barium cadmium phosphide BaCd₂P₂ in P-3m1, No. 164, (10-11) surface, film thickness 10.3 Å / PBE+D4 / ionization potential 3.59 eV
ordered GeS₀.₅Te₀.₅ (010) in Cm, No. 8, film thickness 6.0 Å / MS2 / ionization potential 5.11 eV
AsSbSTe₂ in R3m, No. 160, nanosheet, 3L / PBE+D3 (remark: doubtful) / ionization potential 4.47 eV
CdSiCS (11-20) in P3m1, No. 156, film thickness 10.0 Å / HSE06 / ionization potential 5.24 eV
SnO₂ (tin dioxide) in P3₂21, No. 154, (0001) surface, film thickness 8.5 Å / PBE / ionization potential 7.52 eV [experiment: SnO2 (rutile, P42/mnm): ionisation energy 8.5 eV]
magnesium cadmium zinc oxide MgCdZn₂O₄ in Amm2, No. 38, (110) surface, film thickness 7.7 Å / HSEsol / ionization potential 6.23 eV
SnSi2 in I-4m2, (100) surface, 6.2 Å film, hydrogen-capped / HSE06@PBE / ionization potential 4.97 eV
Mo3SSe4Te in Cm, sheet, 1 layer / PBE+D3(BJ) (remark: doubtful) / ionization potential 5.53 eV